| Formula | Symmetry | System | Method | Atomic volume [Å3/atom] | measured |
|---|---|---|---|---|---|
| trigonal ordered In₀.₂₅Ga₀.₇₅As₀.₇₅Sb₀.₂₅ | P3m1 | - | r2SCAN | 25.7 | - |
| tetragonal Ag₃CaGa | I4mm | - | PBEsol+U | 20.3 | - |
| cubic F₆PbRb₂Zn | Fm3̄m | external pressure of 5 GPa | PET-MAD-S 1.6+D3(BJ) (machine-learned potential) | 16.0 | - |
| cubic CoRhTiZn | F4̄3m | external pressure of 20 GPa | PET-MAD-S 1.6 (machine-learned potential) | 11.9 | - |
| 6H-SiC | P63mc | - | r2SCAN | 10.3 | volume 10.36 Å³/atom (6-layer polytype, diffraction) |
| hexagonal GePdTi | P6̄2m | - | HSEsol | 15.0 | volume 15.52 Å³/atom (293 K, diffraction) |
| D019 InTi₃ | P6₃/mmc | - | HSE03 | 17.9 | - |
| tetragonal Ga₂S₄Sb | I4/m | (001) biaxial strain, ε = +2.4% | MACE-MPA-0 (machine-learned potential) | 26.7 | - |
| tetragonal BC₃Zr₃ | P4/mmm | - | WC | 12.2 | - |
| monoclinic AgAu₄In | C2/m | +1.6% axial strain in the [001] direction | PBEsol | 17.5 | - |
| monoclinic BrI₂Lu | P2₁/m | - | HSE06+D3(BJ) | 34.2 | - |
| trigonal GaIn₅N₆ | P3m1 | - | PET-MAD-S 1.6 (machine-learned potential) | 14.9 | - |